formula & symmetry & case & functional & V/N [Å³/atom] & measured \\
\hline
orthorhombic Hf2 Rh3 Ru1 Zr2 & Amm2 & SL with (m, n) = (1, 1) & PET-OMat-S (machine-learned potential) & 17.9 & - \\
tetragonal Co1 Ge1 La1 P1 & P4/nmm & - & r2SCAN & 19.7 & - \\
LN-type zinc metatitanate & - & - & BEEF-vdW & 10.8 & - \\
cubic monocalcium silicate perovskite & Pm-3m & - & AFQMC & 9.1 & CaSiO3 (P-1): volume = 12.56 Å³/atom (diffraction) \\
Fe6AlGa & Pmmm & 3 + 3 superlattice & PBEsol & 11.4 & - \\
CsSnClBr2 & Amm2 & - & MACE-MPA-0 (machine-learned potential) & 39.0 & - \\
orthorhombic Hf1 O6 Pb2 Zr1 & Amm2 & SL with (m, n) = (2, 2) & r2SCAN & 14.4 & - \\
Pd2Te & P63/mmc & - & PET-MAD-S 1.6 (machine-learned potential) & 19.7 & - \\